PBE run on orthorhombic Hf1 O8 Si3 (space group No. 71) (remark: doubtful: it includes the strain energy of another functional's geometry) finished: energy of formation = -2.67 eV/atom
PET-OMat-S (machine-learned potential) run on InGa3Te4 (space group P3m1) (remark: doubtful: it includes the strain energy of another functional's geometry) finished: energy of formation = -0.34 eV/atom
r²SCAN run on cubic antimony(III) fluoride (SbF3) (space group No. 221) finished: energy of formation = -2.36 eV/atom; vs experiment: SbF3 (Ama2): formation enthalpy -217.2 kcal/mol (298 K)
LAK run on tetragonal Br4 Pb1 Sr1 (space group No. 129) (remark: doubtful: it includes the strain energy of another functional's geometry) finished: energy of formation = -1.74 eV/atom
MACE-MPA-0 (machine-learned potential) run on hexagonal Ge3 Pb1 (space group No. 187) finished: energy of formation = 0.16 eV/atom
BLYP run on cubic rhodium(IV) oxide (RhO2) (space group No. 225) finished: energy of formation = -0.61 eV/atom; vs experiment: RhO2 (P42/mnm): formation enthalpy -244.9 kJ/mol (powder, 298.15 K, solid-state EMF cell)
PW91 run on orthorhombic Ca2 Cs1 K1 Sb2 (space group No. 47) (remark: doubtful: it includes the strain energy of another functional's geometry) finished: energy of formation = -0.58 eV/atom
PBE run on orthorhombic Al1 Cu1 Ta2 (space group No. 47) (remark: doubtful: it includes the strain energy of another functional's geometry) finished: energy of formation = -0.05 eV/atom
PBEsol run on MnFe3 (space group P2/m) finished: energy of formation = 0.05 eV/atom
SevenNet-0+D3(BJ) (machine-learned potential) run on tetragonal Cd1 O2 Sn1 (space group No. 107) finished: energy of formation = -1.19 eV/atom
LDA run on phenacite-type germanium(IV) nitride (remark: doubtful) finished: energy of formation = -0.39 eV/atom; vs experiment: Ge3N4 (phase not stated): formation enthalpy -15.1 kcal/mol (298 K)
PBE+D3(BJ) run on trigonal S3 Se1 V1 Zr1 (space group No. 156) finished: energy of formation = -1.19 eV/atom
PET-MAD-S 1.6 (machine-learned potential) run on tetragonal Ba3 C2 Sn2 Zr3 (space group No. 115) finished: energy of formation = -0.11 eV/atom
vdW-DF-C09 run on monoclinic Nb2 O10 Sb1 Ta1 (space group No. 6) finished: energy of formation = -2.44 eV/atom
RPBE run on tetragonal Ba1 Cd1 F1 Sb1 (space group No. 129) finished: energy of formation = -1.76 eV/atom
AM05 run on cubic cuprous telluride (Cu2Te) (space group No. 225) finished: energy of formation = 0.30 eV/atom; vs experiment: Cu2Te (phase not stated): formation enthalpy -10 kcal/mol (298 K)